DFT results

When PdCs₂C₂ (space group P3̄m1) is calculated with GLLB-SC, the calculated bandgap energy is 3.4 eV.
When AlIn₂N₃ (space group P3̄m1) is calculated with DFT-LDA, the calculated bandgap energy is 1.1 eV.
When rock salt LaTe (space group Fm3̄m) (under 1.5 GPa) is calculated with r²SCAN, the calculated bandgap energy is 0.0 eV. Experimentally, LaTe (NaCl type, Fm-3m) at ambient pressure has a band gap of 0 eV (a metal, no gap).
When wurtzite BP is calculated with HSE, the calculated bandgap energy is 1.7 eV. As measured, BP (F-43m) has a band gap of 2.0 eV (298 K).
We ran HSE06@PBE on antifluorite Li2Se (space group Fm-3m) (+1% biaxial strain in the (001) plane) and found that its calculated bandgap energy is 3.7 eV.
When Li₅K₃S₄ (space group P4̄3m) is calculated with r²SCAN, the calculated bandgap energy is 3.3 eV.
We ran GW (G₀W₀@PBE) on AlScN₂ (space group P3m1) and found that its calculated bandgap energy is 4.1 eV.
We ran GW (G₀W₀@PBE) on B3 ZnO and found that its calculated bandgap energy is 1.8 eV. In the lab, it shows a band gap of 3.27 eV (zinc blende).
We ran r²SCAN on Mg₂Sb (space group Fm3̄m) and found that its calculated bandgap energy is 0.0 eV.
When TaSbS₂ (space group P6̄m2) is calculated with r²SCAN, the calculated bandgap energy is 0.0 eV.
When InPS₄ (space group I4̄) is calculated with HSE06@PBE, the calculated bandgap energy is 3.4 eV. In experiments on it, the band gap is 3.44 eV.
We ran GGA-PBE on CaC2-type YC₂ (under 12 GPa) and found that its calculated bandgap energy is 0.0 eV. As measured, YC2 (CaC2 type (C11a), body-centred tetragonal, I4/mmm) at ambient pressure has a band gap of 0 eV (a metal, no gap).